Q: What does LDA give for FeN2Pb2 (space group I4/mmm)?
A: The electronic density of states near the Fermi level (within about 0.2 eV) is 0.657 states/eV per atom, the near-EF spin polarization is -25.83 % and the highest spin moment of any atom is 2.735 μB.

Task: estimate the LDA result for Pd (space group Fm-3m) (-1% biaxial strain in the (001) plane).
Answer: volume 14.1 Å3/atom
In the lab, unstrained Pd (Fm-3m) shows a volume of 14.75 Å³/atom (diffraction).

Q: What does HSE06 give for orthorhombic perovskite scandium orthoaluminate?
A: The theoretical direct band gap is 6.777 eV.

Task: estimate the TPSS result for Si5C4Ge (space group Imm2).
Answer: ΔHf -0.06 eV/atom

Q: What does PBEsol give for Ge2SiTa (space group P-4m2)?
A: The volume is 23.0 Å3/atom.

Q: What does PET-OMat-S (machine-learned potential) give for Ti2RuFeO6 (space group R3)?
A: The volume is 10.6 Å3/atom.

Q: What does PET-OMat-S (machine-learned potential) give for CuCo6Ni5 (space group P3m1)?
A: The frequency of the lowest Γ-point optical mode (negative values denote imaginary frequencies) is 35.75 cm-1.

Task: estimate the PBEsol result for Co4Fe5Ni (space group P4/mmm) (-1% (001) biaxial strain).
Answer: electronic density of states near the Fermi level (within about 0.2 eV) 0.966 states/eV per atom, near-EF spin polarization -69.45 %, highest spin moment of any atom 2.709 μB, energy relative to the unstrained structure 1.124 meV atom⁻¹ and average of the two in-plane principal stresses (tension taken as positive) -1.478 GPa

Q: What does PBE give for AlGa2 (space group I4/mmm)?
A: The D_calc is 5.139 g/cm³, the mean nearest-neighbour distance is 2.879 angstrom, the cell parameter a is 2.997 angstrom, the length of lattice vector c is 11.97 angstrom and the average Ga-site bond length (12 nearest neighbors) is 2.951 angstrom.

Q: What does HSE06@PBE give for GeMg4O8Si (space group P3m1) (+3% (0001) biaxial strain)?
A: The theoretical direct band gap is 5.384 eV.

Q: What does PBEsol give for InAuAl2P4 (space group Pmm2)?
A: The electronic density of states near the Fermi level (within about 0.2 eV) is 0.347 states/eV per atom.

Q: What does r2SCAN give for delafossite CuInO2 (space group R-3m) (-2% uniaxial strain along [0001])?
A: The energy relative to the unstrained structure is 4.493 meV atom⁻¹ and the σ_uniaxial (tensile > 0) is -5.143 GPa.

Q: What does HSE06@PBE give for Hf2InLiO6 (space group Pmm2) (at 6 gigapascals)?
A: The theoretical direct band gap is 4.003 eV.

Task: estimate the PBE result for MoN4NbTi2 (space group P3m1).
Answer: ΔHf -1.09 eV/atom

Task: estimate the LDA result for hexagonal gadolinium sesquioxide (space group P-3m1) (+0.8% strain applied along the [0001] axis).
Answer: highest spin moment of any atom 6.877 μB

Task: estimate the MACE-MPA-0 (machine-learned potential) result for Co2FeIn (space group P4/mmm).
Answer: ΔHf 0.06 eV/atom

Q: What does PBEsol give for Hg2SSe (space group P3m1)?
A: The bulk elastic modulus is 55 GPa.

Q: What does r²SCAN+D4 give for antifluorite magnesium methanide (remark: doubtful)?
A: The mh* (harmonic average over directions) is 0.387 m_0.

Q: What does MACE-MPA-0 (machine-learned potential) give for LuNbO4 (space group Pmc21)?
A: The ΔHf is -3.19 eV/atom.

Task: estimate the PBE0@PBE result for rock-salt sodium bromide (+1% strain applied along the [001] axis).
Answer: theoretical energy band gap 5.94 eV
In experiments on unstrained NaBr (NaCl structure, Fm-3m), the band gap is 7.5 eV (approximate value).

Task: estimate the PBEsol result for OSeV (space group Cmmm).
Answer: ΔHf -1.44 eV/atom

Q: What does MACE-MPA-0 (machine-learned potential) give for B3 aluminium arsenide (at 6 gigapascals)?
A: The volume is 22.0 Å3/atom.
In the lab, AlAs (F-43m) at ambient pressure shows a volume of 22.67 Å³/atom (diffraction).

Task: estimate the PBE result for hexagonal tungsten monocarbide (space group P-6m2).
Answer: cell parameter a 2.922 angstrom, length of lattice vector c 2.848 angstrom, D_calc 15.44 g/cm³, mean nearest-neighbour distance 2.208 angstrom, smallest first-neighbour distance of carbon 2.208 angstrom and distance from carbon to the furthest atom in its first coordination sphere 2.208 angstrom
When WC (P-6m2) is measured, a = 2.91 Å (hP2) and the density is 15.7 g/cm³ (pore-free).

Q: What does PET-OMat-S+D3(BJ) (machine-learned potential) give for Sc2AlN3 (space group P-3m1)?
A: The volume is 10.2 Å3/atom.